First-principles data

Sb2S2Se (No. 166), at 3 GPa; HSE06+D3(BJ); calculated smallest direct gap: 0.396 eV; vs expt.: Sb2S2Se (alloy, Pnma): band gap = 1.42 eV (film, optical transmission)
SrMgIn4Pd2 (No. 71); HISS (remark: without LO-TO splitting); highest-frequency Γ mode without LO–TO splitting: 332 cm-1
beta-ZrSi (Cmcm), -1.2% uniaxial strain along [010]; DFT-HSE06; density of states within about 0.2 eV of the Fermi energy: 0.211 states/eV per atom; E_strained − E_unstrained: 2.684 meV atom⁻¹; uniaxial stress σ (positive in tension): -4.144 GPa
TiNb2Ga (No. 131); DFT-HSE06; calculated electronic band gap: 0.00 eV
Ru3As2 (No. 164); DFT-PBEsol; V/N: 15.0 Å3/atom
BaAg2P4 (No. 70); DFT-PBEsol; V/N: 21.7 Å3/atom
LiSrSb (P4/nmm); DFT-PBEsol (remark: doubtful); conduction-band effective mass: 0.16 mₑ
In2ZnHfN4 (No. 6); DFT (LDA); conduction-band effective mass: 0.17 mₑ
2H-TaS2 (P63/mmc), -1.5% uniaxial strain along [1-100]; r²SCAN+D3(BJ); mean transverse strain ε_trans: 0.329 %
Mo4CoP (No. 97); DFT-HSE06; calculated electronic band gap: 0.00 eV
Pt3Al (No. 221), biaxially strained by +1.6% in the (110) plane, cell otherwise fixed; DFT-PBEsol; frequency of the lowest Γ-point optical mode (negative values denote imaginary frequencies): 88.47 cm-1
TiPdS2 (P-6m2); PET-OMat-S (machine-learned potential); elastic stiffness coefficient c44: 21.88 GPa; Poisson's ratio (Hill): 0.309; longitudinal wave speed cL in a polycrystal: 5.008 km s⁻¹; transverse sound velocity vt of the polycrystalline aggregate: 2.632 km s⁻¹; Debye temperature from elastic constants: 334.1 K